DFT results

With DFT-PBEsol, we obtain for WO3 (P21/c) an a of 5.343 Å, a length of lattice vector b of 5.300 Å, a unit-cell edge length c of 7.703 Å, a ρ_calc of 7.061 g/cm^3, a mean distance to the closest neighbouring atom of 1.810 Å and a lattice parameter β (conventional cell) of 90.66 degrees. Measurements on WO3 (triclinic, P-1) find a density of 7.27 g/cm³.
With DFT (LDA), we obtain for TaVO5 (Pm) (at 9 GPa) an a of 3.647 Å, a length of lattice vector b of 3.510 Å, a unit-cell edge length c of 5.958 Å, a ρ_calc of 6.794 g/cm^3, a mean distance to the closest neighbouring atom of 1.809 Å and a shortest bond length from O to its first coordination sphere of 1.683 Å.
Calculations on SrCo7O9 (P4/mmm, No. 123) with PBE+U yield an a of 3.905 Å and a unit-cell edge length c of 11.80 Å.
Calculations on EuCuP2 (Pnma, No. 62) with PBE+U yield an a of 20.99 Å, a length of lattice vector b of 3.752 Å and a unit-cell edge length c of 3.929 Å.
With DFT-r2SCAN, we obtain for Zr2CN (R-3m, No. 166) (+3% (0001) biaxial strain) an a of 3.387 Å, a unit-cell edge length c of 15.86 Å, a ρ_calc of 6.592 g/cm^3, a mean distance to the closest neighbouring atom of 2.357 Å, a shortest bond length from Zr to its first coordination sphere of 2.354 Å and a longest Zr bond length in the first coordination shell of 2.366 Å.
With DFT-PBEsol, we obtain for TiTaCo6 (P4/mmm, No. 123) an a of 3.570 Å, a unit-cell edge length c of 7.114 Å, a ρ_calc of 10.67 g/cm^3, a mean distance to the closest neighbouring atom of 2.505 Å, a shortest bond length from Ta to its first coordination sphere of 2.524 Å and a longest Ta bond length in the first coordination shell of 2.541 Å.
Calculations on wurtzite ZnSe (P63mc) (-1% biaxial strain in the (0001) plane) with DFT-PBEsol yield an a of 3.934 Å, a unit-cell edge length c of 6.570 Å, a ρ_calc of 5.443 g/cm^3, a mean distance to the closest neighbouring atom of 2.425 Å, a shortest bond length from Zn to its first coordination sphere of 2.425 Å and a longest Zn bond length in the first coordination shell of 2.437 Å. In experiments on unstrained ZnSe (wurtzite, P63mc), a = 3.996, c = 6.55 Å and the density is 5.26 g/cm³ (300 K).
With rev-vdW-DF2, we obtain for Ni2OSBr2 (Pmm2, No. 25) an a of 3.300 Å, a length of lattice vector b of 4.270 Å, a unit-cell edge length c of 7.874 Å, a ρ_calc of 4.867 g/cm^3, a mean distance to the closest neighbouring atom of 2.213 Å and a shortest bond length from Br to its first coordination sphere of 2.376 Å.
Calculations on Ga2AlP2As (P3m1, No. 156) (-2% uniaxial strain parallel to [1-100]) with DFT-PBEsol yield an a of 3.850 Å, a unit-cell edge length c of 9.597 Å, a ρ_calc of 4.035 g/cm^3, a mean distance to the closest neighbouring atom of 2.365 Å, a shortest bond length from Ga to its first coordination sphere of 2.355 Å and a longest Ga bond length in the first coordination shell of 2.446 Å.
With DFT-PBE, we obtain for a sheet of Fe2AsI an a of 3.647 Å, a mean distance to the closest neighbouring atom of 2.513 Å, a thickness t measured between outermost atomic centres of 3.674 Å, a shortest bond length from I to its first coordination sphere of 2.755 Å and a longest I bond length in the first coordination shell of 2.755 Å.
Calculations on Sn2SSe (R-3m, No. 166) (R-3m ordering, 12% unlike pairs) with DFT-PBEsol yield an a of 4.135 Å, a unit-cell edge length c of 80.92 Å, a ρ_calc of 5.795 g/cm^3 and a mean distance to the closest neighbouring atom of 2.918 Å.
Calculations on BiPF10 (P-1, No. 2) (+1% (010) biaxial strain) with PBE+D3(BJ) yield an a of 5.240 Å, a length of lattice vector b of 5.352 Å, a unit-cell edge length c of 7.444 Å, a ρ_calc of 3.883 g/cm^3, a mean distance to the closest neighbouring atom of 1.789 Å and a shortest bond length from Bi to its first coordination sphere of 1.986 Å.
Calculations on sarcopside Fe3P2O8 (P21/c) with PBE+U yield an a of 6.121 Å, a length of lattice vector b of 4.862 Å, a unit-cell edge length c of 10.58 Å and a lattice parameter β (conventional cell) of 90.50 degrees. When it is measured, a = 6.029, b = 4.787, c = 10.442 Å (295 K, diffraction, on the paper's own axes).
With DFT-r2SCAN, we obtain for PbCdSeTe (R3m, No. 160) (pressure: 6 GPa) an a of 4.206 Å, a unit-cell edge length c of 20.51 Å, a ρ_calc of 8.343 g/cm^3, a mean distance to the closest neighbouring atom of 2.897 Å, a shortest bond length from Se to its first coordination sphere of 2.812 Å and a longest Se bond length in the first coordination shell of 3.004 Å.
Calculations on FeCoB2 (P21/m) (-1.6% biaxial strain in the (001) plane) with DFT-PBE yield an a of 3.896 Å, a length of lattice vector b of 2.961 Å, a unit-cell edge length c of 5.372 Å, a ρ_calc of 7.310 g/cm^3, a mean distance to the closest neighbouring atom of 1.944 Å and a shortest bond length from B to its first coordination sphere of 1.787 Å.
Calculations on aluminum niobate (Imm2, No. 44) with DFT-PBE yield an a of 3.821 Å, a length of lattice vector b of 6.030 Å, a unit-cell edge length c of 8.858 Å, a ρ_calc of 2.992 g/cm^3, a mean distance to the closest neighbouring atom of 1.839 Å and a shortest bond length from Al to its first coordination sphere of 1.794 Å.
Calculations on InGa2AlSe6 (R3, No. 146) (+1.6% (0001) biaxial strain) with DFT-PBEsol yield an a of 6.665 Å, a unit-cell edge length c of 17.50 Å, a ρ_calc of 5.587 g/cm^3, a mean distance to the closest neighbouring atom of 2.562 Å, a shortest bond length from Se to its first coordination sphere of 2.541 Å and a longest Se bond length in the first coordination shell of 2.855 Å.
With DFT-PBEsol, we obtain for Sc3InAl2N6 (Cm, No. 8) an a of 15.95 Å, a length of lattice vector b of 3.100 Å, a unit-cell edge length c of 5.389 Å, a ρ_calc of 5.128 g/cm^3, a mean distance to the closest neighbouring atom of 2.138 Å and a lattice parameter β (conventional cell) of 109.6 degrees.
With DFT-PBE, we obtain for 1T-lithium vanadium disulfide (remark: not the ground state) an a of 3.486 Å, a unit-cell edge length c of 6.059 Å, a ρ_calc of 3.177 g/cm^3 and a mean distance to the closest neighbouring atom of 2.484 Å. Measurements on it find a = 3.38, c = 6.138 Å (diffraction).
With DFT-PBE, we obtain for Y2FeAlO6 (P4/mmm, No. 123) (pressure: 12 GPa) an a of 3.662 Å, a unit-cell edge length c of 7.375 Å, a ρ_calc of 5.987 g/cm^3, a mean distance to the closest neighbouring atom of 1.981 Å and a mean bond length between the Y site and its 12 nearest neighbours of 2.596 Å.
Calculations on BaSrHf2O6 (P4/mmm, No. 123) (+1.5% (001) biaxial strain) with DFT-PBEsol yield an a of 4.183 Å, a unit-cell edge length c of 8.189 Å, a ρ_calc of 7.858 g/cm^3, a mean distance to the closest neighbouring atom of 2.236 Å, a shortest bond length from Ba to its first coordination sphere of 2.958 Å and a longest Ba bond length in the first coordination shell of 2.958 Å.
With DFT-PBE, we obtain for CsRbMnCl4 (I4mm) (spins alternating (001) planes) an a of 5.159 Å, a unit-cell edge length c of 16.72 Å, a ρ_calc of 3.099 g/cm^3 and a mean distance to the closest neighbouring atom of 2.799 Å.
Calculations on SrTiO3 (P63/mmc) (+2.4% biaxial strain in the (0001) plane) with DFT-PBE yield an a of 5.761 Å, a unit-cell edge length c of 13.68 Å, a ρ_calc of 4.649 g/cm^3, a mean distance to the closest neighbouring atom of 2.116 Å, a shortest bond length from Sr to its first coordination sphere of 2.666 Å and a longest Sr bond length in the first coordination shell of 2.900 Å. As measured, unstrained SrTiO3 (perovskite, cubic, Pm-3m) has a density of 5.116 g/cm³ (298 K, X-ray).
With DFT-PBE, we obtain for MnCoGeSi11 (P21, No. 4) an a of 6.434 Å, a length of lattice vector b of 4.914 Å, a unit-cell edge length c of 13.41 Å and a lattice parameter β (conventional cell) of 90.20 degrees.